Simulation summary

SbGaPAs (Pmm2) | PBEsol (remark: without LO-TO splitting) | highest Γ-point phonon frequency: 314 cm-1
Pb2RuSnO6 (P4/mmm) | SevenNet-l3i5 (machine-learned potential) (remark: without LO-TO splitting) | highest Γ-point phonon frequency: 711 cm-1
TiWAs₂ (Imm2), (010) plane strained biaxially by +0.5% | optB88-vdW (remark: without LO-TO splitting) | highest Γ-point phonon frequency: 311 cm-1
Sr2LaTaO6 (Pmm2) | PBEsol (remark: without LO-TO splitting) | highest Γ-point phonon frequency: 784 cm-1
lithium bromide (P6₃/mmc) | PBE (remark: doubtful; without LO-TO splitting) | highest Γ-point phonon frequency: 384 cm-1; vs measured: LiBr (Fm-3m): highest zone-centre phonon = 170 cm⁻¹ (film, far-infrared transmission)
HfZr₃O₈ (R3̄m) | SevenNet-0 (machine-learned potential) (remark: without LO-TO splitting) | highest Γ-point phonon frequency: 600 cm-1
SnZnTe2 (Cm) | PBEsol (remark: without LO-TO splitting) | highest Γ-point phonon frequency: 148 cm-1
CdTiBi₂ (R3̄m) | PET-OMat-S (machine-learned potential) (remark: without LO-TO splitting) | highest Γ-point phonon frequency: 217 cm-1
MgLaLuO4 (I4mm) | SevenNet-0 (machine-learned potential) (remark: without LO-TO splitting) | highest Γ-point phonon frequency: 758 cm-1
ZrSi₂C₃ (P3m1) | PET-MAD-S 1.6 (machine-learned potential) (remark: without LO-TO splitting) | highest Γ-point phonon frequency: 882 cm-1
WMo (Cmmm), +0.8% uniaxial strain along [001] | PBE (remark: without LO-TO splitting) | highest Γ-point phonon frequency: 237 cm-1
cubic Ag2O (Pn-3m) | PBEsol (remark: without LO-TO splitting) | highest Γ-point phonon frequency: 566 cm-1; vs measured: highest zone-centre phonon = 540 cm⁻¹ (powder, 300 K, far-infrared absorption)
InAuPdBi (F4̄3m) | PET-OMat-S (machine-learned potential) (remark: without LO-TO splitting) | highest Γ-point phonon frequency: 98 cm-1
W3Nb (Pm-3m) | PBE (remark: without LO-TO splitting) | highest Γ-point phonon frequency: 222 cm-1
TaW₂MoS₈ (Pmm2) | GFN1-xTB (tight binding) (remark: without LO-TO splitting) | highest Γ-point phonon frequency: 432 cm-1
MgCu4O5 (R-3m) | MACE-MPA-0 (machine-learned potential) (remark: without LO-TO splitting) | highest Γ-point phonon frequency: 464 cm-1